| Compound | Space group | Case | Functional | Result | experiment |
|---|---|---|---|---|---|
| ScGeO | P4/nmm, tetragonal | (101) face | r2SCAN | surface energy σ 0.87 J/m2 | - |
| BSe | P63/mmc | - | HSE06 | calculated band gap 3.28 eV | - |
| La<sub>5</sub>Si<sub>2</sub>HI | I4/mcm, tetragonal | - | PBEsol | total magnetic moment per atom 0.00 Bohr magnetons per atom | - |
| Ru3IrTe8 | Pnma | interstitial H | r2SCAN | binding energy for single-H insertion -0.57 eV; ΔV<sub>rel</sub>(H_i) 4.7 Å³; change in the cell's net magnetic moment due to a single hydrogen interstitial 0.00 μ_B | - |
| YZrGa<sub>4</sub> | I-4m2, tetragonal | - | r2SCAN | calculated density 6.63 g/cc; energy relative to competing phases 139 meV atom⁻¹; atomisation energy per atom 4.10 eV atom⁻¹; D(E<sub>F</sub>) 0.41 per eV per atom | - |
| Cs<sub>10</sub>AgBiCu<sub>4</sub>Nb<sub>4</sub>Te<sub>20</sub> | C2, monoclinic | - | r2SCAN | V/N 41.1 Å³ per atom | - |
| Ti<sub>4</sub>Fe<sub>6</sub>CoAl | P-3m1, trigonal | - | r2SCAN | modulus of rigidity 82 GPa; Young's modulus 205 GPa | - |
| Cs2Sr4Te5 | P-3m1 | - | r2SCAN+rVV10 | calculated density 4.63 g/cc; atomisation energy per atom 3.72 eV atom⁻¹ | - |
| Rb<sub>2</sub>CuCl<sub>3</sub> | Pnma, orthorhombic | - | HSE06 | calculated lowest direct bandgap 3.83 eV; calculated fundamental gap including spin–orbit effects 3.79 eV | - |
| Pd<sub>6</sub>Ga<sub>2</sub>B | P2<sub>1</sub>/c, monoclinic | - | r2SCAN | total magnetic moment per atom 0.00 Bohr magnetons per atom | - |
| CuHf<sub>2</sub>N<sub>3</sub> | R-3m, rhombohedral | point defect V<sub>N</sub><sup>0</sup> | r2SCAN with the RPA's correction | RPA-corrected nitrogen vacancy formation energy 3.70 eV | - |
| MgMnMo2O8 | C2/m | - | r2SCAN+U | total magnetic moment per atom 0.00 Bohr magnetons per atom | - |
| CuInTe<sub>2</sub> | I-42d, tetragonal | (101) face | r2SCAN | surface energy σ 0.40 J/m2 | - |
| Rb<sub>2</sub>SrTi<sub>2</sub>O<sub>6</sub> | I4/mmm, tetragonal | - | r2SCAN | incompressibility 79 GPa | - |
| PbLu<sub>6</sub>Bi<sub>9</sub>Te<sub>24</sub> | R3m, rhombohedral | (0001) face | r2SCAN+rVV10 | surface energy σ 0.16 J/m2 | - |
| Zr2WRe3 | R-3 | - | r2SCAN | incompressibility 255 GPa | - |
| Ni<sub>3</sub>Mo<sub>4</sub>O<sub>15</sub> | P-1, triclinic | - | r2SCAN+U+rVV10 | largest site-resolved magnetic moment 1.68 μ_B; J<sub>s</sub> 0.00 T; E(lowest non-FM order) − E(FM) -7 meV per magnetic atom | - |
| Rb<sub>2</sub>HI | R-3m, rhombohedral | - | HSE06 | calculated lowest direct bandgap 4.53 eV; calculated fundamental gap including spin–orbit effects 4.42 eV | - |
| Nb<sub>7</sub>Mo<sub>2</sub>C<sub>8</sub> | C2/m, monoclinic | (13-2) face | r2SCAN | surface energy σ 1.59 J/m2 | - |
| SbAs<sub>3</sub>O<sub>9</sub> | P2<sub>1</sub>/c, monoclinic | (011) face | r2SCAN | surface energy σ 0.28 J/m2 | - |
| SnB<sub>2</sub>O<sub>4</sub> | Pbcn, orthorhombic | - | r2SCAN | V/N 11.6 Å³ per atom | - |
| Ba<sub>2</sub>PbB<sub>6</sub>O<sub>12</sub> | R-3, rhombohedral | - | r2SCAN | calculated density 4.36 g/cc; energy relative to competing phases 6 meV atom⁻¹; atomisation energy per atom 6.40 eV atom⁻¹ | - |
| LaPt<sub>4</sub>Hg | F-43m, cubic | (210) face | r2SCAN | surface energy σ 1.54 J/m2 | - |
| Na<sub>2</sub>Bi<sub>2</sub>HfTi<sub>2</sub>O<sub>10</sub> | P2<sub>1</sub>/c, monoclinic | - | r2SCAN+rVV10 | calculated density 6.91 g/cc; energy relative to competing phases 33 meV atom⁻¹; atomisation energy per atom 5.69 eV atom⁻¹ | - |
| Cs2La2S3 | R-3m | - | rev-vdW-DF2 | V/N 36.1 Å³ per atom | - |
| SnTe | P6<sub>3</sub>/mmc, hexagonal | (10-10) face | r2SCAN+rVV10 | workfunction 4.12 eV | SnTe (cubic, Fm-3m): work function = 5.4 eV (298 K) |
| Pt<sub>3</sub>Te | R-3, rhombohedral | - | r2SCAN+D4 | calculated density 14.57 g/cc; D(E<sub>F</sub>) 0.716 per eV per atom | - |
| SrBON | R3c, rhombohedral | gap: HSE06, wavelength: 589, thickness: 500 | an independent-particle absorption spectrum (r2SCAN, shifted to HSE06's gap) | calculated absorption onset relative to the band gap 0.65 eV; n at 589 nm 1.89; birefringence (λ = 589 nm) 0.115 | - |
| KNi<sub>2</sub>TiO<sub>3</sub>(AsO<sub>4</sub>) | R-3, rhombohedral | - | r2SCAN+U+rVV10 | formation enthalpy -2.00 eV atom⁻¹ | - |
| CsVO<sub>3</sub> | Pbcm, orthorhombic | - | r2SCAN | V/N 19.4 Å³ per atom | volume = 19.11 Å³/atom (diffraction) |
| Ca<sub>2</sub>(SO<sub>4</sub>)S | Pbcm, orthorhombic | - | HSE06 | calculated lowest direct bandgap 3.94 eV | - |
| Mn<sub>2</sub>FeRh<sub>4</sub>Sb | P4/mmm, tetragonal | - | r2SCAN | formation enthalpy -0.42 eV atom⁻¹ | - |